Computed values

## AlCu₃Nb [Cmcm], [001] axis strained by +1.5%, remaining dimensions unchanged
HSE12 results
computed VBM–CBM gap: 0.00 eV

## HfVS₄ [I4̄], ferromagnetic (101) sheets with alternating magnetization
DFT-PBEsol results
computed VBM–CBM gap: 0.00 eV

## ZrPtAl [P-62m], -3% uniaxial strain along [1-100]
HSE12s+SOC results
computed VBM–CBM gap: 0.00 eV

## BiInNa₂I₆ [R3], (0001) in-plane biaxial strain of -0.5%
DFT-r2SCAN results
computed VBM–CBM gap: 1.78 eV

## C₁₄H₁₂O₈S₄ [P1̄]
HSE06+D3(BJ) results
computed VBM–CBM gap: 1.60 eV

## Ga₂O₃ (gallia) [Cmcm], keeping the Al₂O₃ lattice
DFT-HSE06 results
computed VBM–CBM gap: 4.77 eV
expt.: unstrained Ga2O3 (β, monoclinic): band gap 4.8 eV (approximate)

## GaAlNi₂Fe₄ [P4̄m2]
r²SCAN-L results
computed VBM–CBM gap: 0.00 eV

## C₈H₈N₂O₂ [C2/c], pressurized to 4.5 GPa
evGW0@PBEsol results
computed VBM–CBM gap: 4.07 eV

## Sn₃Mg₂O₈ [C2/m]
DFT-r2SCAN results
computed VBM–CBM gap: 3.13 eV

## PbMnSr [P4/nmm]
HISS results
remark: not the ground state
computed VBM–CBM gap: 0.00 eV

## SrB₆ (strontium boride) [Pm3̄m]
DFT-HSE06 results
remark: doubtful
computed VBM–CBM gap: 0.48 eV
expt.: band gap 1.0 eV (cubic hexaboride (CaB6 type), 20 K, ARPES)

## AuSrO₂ [C2/m], -1% uniaxial strain parallel to [010]
DFT-HSE06 results
remark: doubtful: the k-points may have missed a band edge, or a crossing of bands
computed VBM–CBM gap: 3.03 eV

## MgGaSbS [R3m]
DFT-HSE06 results
computed VBM–CBM gap: 1.50 eV

## InZnAgTe₃ [Cm]
PBE0-1/3 results
computed VBM–CBM gap: 2.05 eV

## orthorhombic AgCNS [Pnnm]
DD-r²SCANH results
computed VBM–CBM gap: 4.51 eV
expt.: AgCNS (C2/c): band gap 3.4 eV (powder, nanostructure, diffuse reflectance)

## AgCuPd₂La₂Ca₂ [Cm], pressurized to 1 GPa
DFT-HSE06 results
computed VBM–CBM gap: 0.00 eV

## PbHgMg₄Se₄Te₂ [Cm], (010) in-plane biaxial strain of -1.5%
DFT-HSE06 results
computed VBM–CBM gap: 1.72 eV

## SnGe₄C [Cm], -0.5% uniaxial strain parallel to [001]
DFT-HSE06 results
computed VBM–CBM gap: 0.00 eV

## AlV₈ [Immm]
LAK results
computed VBM–CBM gap: 0.00 eV

## Bi₂PbO₆ [P3̄1m]
PBEsol+U results
computed VBM–CBM gap: 0.50 eV
expt.: optical gap 1.92 eV (PbSb2O6 type, diffuse reflectance)

## SiGe [P6₃mc]
DFT-PBEsol results
computed VBM–CBM gap: 0.43 eV
expt.: Si0.5Ge0.5 (alloy, amorphous): optical gap 1.43 eV (film, hydrogenated a-Si,Ge:H, about 50 at.% Ge, magnetron sputtered, Tauc plot)

## GeBiSbSe₄, two-dimensional (2D) nanosheet
rev-vdW-DF2 results
computed VBM–CBM gap: 0.61 eV

## WSe₂ (tungsten(IV) selenide) [P6̄m2], (0001) in-plane biaxial strain of -3%
DD-RSH-CAM results
computed VBM–CBM gap: 1.55 eV
expt.: unstrained WSe2 (2H, P63/mmc): band gap 1.2 eV (bulk, indirect)

## CsAs₄N₃O₆ [P6/mmm]
SOGGA results
computed VBM–CBM gap: 2.70 eV

## SnTiS₂Se₂ [P3̄m1]
r²SCAN+rVV10 results
computed VBM–CBM gap: 0.00 eV

## C₃H₉ClSi [P2₁/m]
r²SCAN+D3(BJ) results
computed VBM–CBM gap: 6.47 eV

## ZrTeSe [P1]
DFT-HSE06 results
computed VBM–CBM gap: 0.00 eV

## Pb₄CaS₅ [I4/m]
TM results
computed VBM–CBM gap: 1.11 eV

## GaIn₇Se₅S₃ [P3m1], pressurized to 3 GPa
HSE06+D3 results
computed VBM–CBM gap: 1.27 eV

## La₂SrBaN₂O₂ [R3m], R3m ordering, 30% unlike pairs
DFT-HSE06 results
computed VBM–CBM gap: 0.89 eV

## PtRh₃Ca₂ [R3̄m], pressurized to 7.5 GPa
PBEsol+DMFT results
computed VBM–CBM gap: 0.00 eV

## La2Zr2O7 [Fd-3m], +2.4% biaxial strain in the (111) plane
DFT-r2SCAN results
computed VBM–CBM gap: 4.47 eV